Simulation summary

Ni5Ti in No. 65, ε_[001] = -3%, uniaxial | r²SCAN (remark: without LO-TO splitting) | highest Γ-point phonon frequency: 289 1/cm
Mn2CoAl in F-43m, +3% biaxial strain in the (110) plane | r²SCAN (remark: doubtful: the run may have ended in a false, metastable or unconverged electronic or spin state; without LO-TO splitting) | highest Γ-point phonon frequency: 340 1/cm
NbWS3Te in No. 156 | r²SCAN+D3(BJ) (remark: without LO-TO splitting) | highest Γ-point phonon frequency: 397 1/cm
MnAgO2 in No. 12, +1% (100) biaxial strain | PET-OMat-S (machine-learned potential) (remark: not the ground state; without LO-TO splitting) | highest Γ-point phonon frequency: 586 1/cm
CV2 in No. 164, ε_[11-20] = -1.2%, uniaxial | GFN1-xTB (tight binding) (remark: without LO-TO splitting) | highest Γ-point phonon frequency: 435 1/cm
AlGa4P2As3 in No. 160, (0001)-plane biaxial strain: +3%, cell clamped out of plane | GGA-PBEsol (remark: without LO-TO splitting) | highest Γ-point phonon frequency: 380 1/cm
Ir7Fe in No. 225, 5 GPa | HSE (remark: not the ground state; without LO-TO splitting) | highest Γ-point phonon frequency: 224 1/cm
ZnHgCdMg2Se5 in No. 8, using the Mg2CdHgZnS5 cell parameters | GGA-PBEsol (remark: without LO-TO splitting) | highest Γ-point phonon frequency: 361 1/cm
MgRbH2F in No. 123, ε_[110] = +1.5%, uniaxial | r²SCAN (remark: without LO-TO splitting) | highest Γ-point phonon frequency: 1060 1/cm
ordered Mg0.25Cd0.75S in No. 156 | r²SCAN (remark: without LO-TO splitting) | highest Γ-point phonon frequency: 362 1/cm
Ni2CuW in No. 119 | PET-OMat-S (machine-learned potential) (remark: without LO-TO splitting) | highest Γ-point phonon frequency: 252 1/cm
Tl2HSBr in P21/m, +2% uniaxial strain along [100], other dimensions held | GGA-PBEsol (remark: without LO-TO splitting) | highest Γ-point phonon frequency: 2486 1/cm
MoNbS3Se in No. 156, ε_[11-20] = -0.75%, uniaxial | GFN1-xTB (tight binding) (remark: doubtful: it relaxed to a cell whose proportions differ from the given one's by over 8%; without LO-TO splitting) | highest Γ-point phonon frequency: 366 1/cm
quaternary Heusler GaCoFeCr in No. 216 | PET-OMat-S (machine-learned potential) (remark: without LO-TO splitting) | highest Γ-point phonon frequency: 247 1/cm
ScNa2SbTe4 in No. 10 | GGA-PBEsol (remark: without LO-TO splitting) | highest Γ-point phonon frequency: 217 1/cm
FePb2 in P42/mnm | HSE (remark: not the ground state; doubtful: the cell isn't fully relaxed; without LO-TO splitting) | highest Γ-point phonon frequency: 221 1/cm
NbTiSe4 in No. 164 | rev-vdW-DF2 (remark: without LO-TO splitting) | highest Γ-point phonon frequency: 314 1/cm
RhZrHf4 in No. 123 | HSE (remark: without LO-TO splitting) | highest Γ-point phonon frequency: 163 1/cm
A15 V3Si in Pm-3n | HISS (remark: without LO-TO splitting) | highest Γ-point phonon frequency: 366 1/cm
TaVWRu in P4mm, -3% uniaxial strain along [110] | GGA-PBEsol (remark: without LO-TO splitting) | highest Γ-point phonon frequency: 302 1/cm
MgSiN2 in R3m | r²SCAN (remark: without LO-TO splitting) | highest Γ-point phonon frequency: 1066 1/cm; vs experiment: MgSiN2 (wurtzite-derived orthorhombic, Pna21): highest zone-centre phonon = 1026 cm⁻¹ (powder, Raman)
CoNi2Al in R-3m, on the lattice of CoNi2Cu | GGA-PBEsol (remark: without LO-TO splitting) | highest Γ-point phonon frequency: 360 1/cm
PtPdSr2As2 in No. 7 | GGA-PBEsol (remark: without LO-TO splitting) | highest Γ-point phonon frequency: 223 1/cm
SnCdPb4Te6 in No. 164 | GGA-PBEsol (remark: without LO-TO splitting) | highest Γ-point phonon frequency: 130 1/cm
OsCsF6 in No. 148, ε_[1-100] = -3%, uniaxial | r²SCAN (remark: without LO-TO splitting) | highest Γ-point phonon frequency: 676 1/cm
IrTa2 in No. 139, using the Zr2Ir cell parameters | PET-MAD-S 1.6 (machine-learned potential) (remark: without LO-TO splitting) | highest Γ-point phonon frequency: 148 1/cm
Cd4Hg2S3Se3 in No. 156, using the Hg2Zn4S3Se3 cell parameters | GGA-PBEsol (remark: without LO-TO splitting) | highest Γ-point phonon frequency: 350 1/cm
Zn4SbPN6 in No. 8 | HSE (remark: without LO-TO splitting) | highest Γ-point phonon frequency: 925 1/cm
Au2Ag in No. 12 | EAM (force field) (remark: without LO-TO splitting) | highest Γ-point phonon frequency: 153 1/cm
YSbO4 in No. 88 | r²SCAN (remark: without LO-TO splitting) | highest Γ-point phonon frequency: 734 1/cm
Al4InAsSb4 in No. 160, ε_[11-20] = +1.5%, uniaxial | GGA-PBEsol (remark: without LO-TO splitting) | highest Γ-point phonon frequency: 347 1/cm
Sn3TeSe8 in No. 166, [11-20], [0001] shear strain component = +2.25% | r²SCAN+D3(BJ) (remark: without LO-TO splitting) | highest Γ-point phonon frequency: 249 1/cm